Calculated properties

Q: What does DFT (PBE) give for LaGaTe2H2 in Pmm2?
A: The density of electronic states g(E) within roughly 0.2 eV on either side of the Fermi level is 0.221 states/eV per atom.

Q: What does DFT (PBEsol) give for AlB2-type titanium diboride?
A: The density of electronic states g(E) within roughly 0.2 eV on either side of the Fermi level is 0.134 states/eV per atom, the Hill-averaged shear modulus GH is 270.7 GPa, the isotropic Young's modulus in the Voigt–Reuss–Hill (VRH) scheme is 606.0 GPa, the elastic stiffness constant C11 is 677.9 GPa, the elastic stiffness constant C12 is 69.99 GPa and the elastic stiffness constant C13 is 109.8 GPa.
In the lab, TiB2 (P6/mmm) shows a shear modulus of 230 GPa (300 K), a Young's modulus of 560 GPa (ceramic, >95% dense), a C11 of 690 GPa (hexagonal, single crystal, 298 K), a C12 of 48.98 GPa (single crystal, 300 K) and a C13 of 99 GPa (hexagonal).

Q: What does revTPSS give for tetragonal InTlSSe in P4/mmm, No. 123?
A: The density of electronic states g(E) within roughly 0.2 eV on either side of the Fermi level is 0.490 states/eV per atom and the Fermi-surface average of vF is 7.300 10⁵ m/s.

Q: What does DFT (PBEsol) give for tetragonal Ni₃Co₃FeMn in P4̄m2, No. 115 (at 3 GPa)?
A: The density of electronic states g(E) within roughly 0.2 eV on either side of the Fermi level is 1.169 states/eV per atom, the spin polarization ratio near the Fermi energy is 1.99 % and the maximum site-projected spin moment is 2.649 μ_B.

Q: What does DFT (PBEsol) give for rhombohedral TiNaO₂ in R3̄m, No. 166?
A: The density of electronic states g(E) within roughly 0.2 eV on either side of the Fermi level is 0.626 states/eV per atom, the Fermi-surface average of vF is 1.953 10⁵ m/s, the spin polarization ratio near the Fermi energy is 48.69 % and the maximum site-projected spin moment is 0.450 μ_B.

Task: estimate the DFT (PBE) result for AlAg in R-3m.
Answer: density of electronic states g(E) within roughly 0.2 eV on either side of the Fermi level 0.333 states/eV per atom, Fermi-surface average of vF 9.747 10⁵ m/s, isotropically averaged Drude plasma energy 8.105 eV, bare in-plane plasma frequency ωp,ab 8.554 eV, intraband plasma energy for polarisation parallel to the c axis 7.124 eV and direction-averaged ρλ 8.435 10⁻¹⁶ Ω m²

Task: estimate the PBE+U result for rhombohedral Sn₂ZnCuO₆ in R3, No. 146.
Answer: density of electronic states g(E) within roughly 0.2 eV on either side of the Fermi level 0.426 states/eV per atom, spin polarization ratio near the Fermi energy -99.69 % and maximum site-projected spin moment 0.588 μ_B

Task: estimate the DFT (PBEsol) result for rhombohedral ordered Ga₀.₅In₀.₅As₀.₅Sb₀.₅ in R3m, No. 160.
Answer: density of electronic states g(E) within roughly 0.2 eV on either side of the Fermi level 0.088 states/eV per atom

Q: What does SCAN give for tetragonal Nb₂PbSrO₆ in P4/mmm, No. 123?
A: The density of electronic states g(E) within roughly 0.2 eV on either side of the Fermi level is 0.334 states/eV per atom.

Task: estimate the DFT (PBEsol) result for PtNi3SiGe3 in Pm (-2% biaxial strain in the (001) plane).
Answer: density of electronic states g(E) within roughly 0.2 eV on either side of the Fermi level 0.332 states/eV per atom, elastic strain energy 9.796 meV per atom and direction-averaged in-plane stress σip (positive for tension) -5.511 GPa

Task: estimate the DFT (PBEsol) result for tetragonal Pb₄InTe₅ in I4/mmm, No. 139 (under uniaxial strain of -3% in the [100] direction, other dimensions fixed) (remark: doubtful: the k-mesh, or the interpolation on it, may be too coarse).
Answer: density of electronic states g(E) within roughly 0.2 eV on either side of the Fermi level 0.149 states/eV per atom

Task: estimate the r2SCAN+rVV10 result for trigonal Co₇Ir₃ in P3m1, No. 156 (at 10 GPa).
Answer: density of electronic states g(E) within roughly 0.2 eV on either side of the Fermi level 0.847 states/eV per atom, spin polarization ratio near the Fermi energy -37.24 % and maximum site-projected spin moment 1.977 μ_B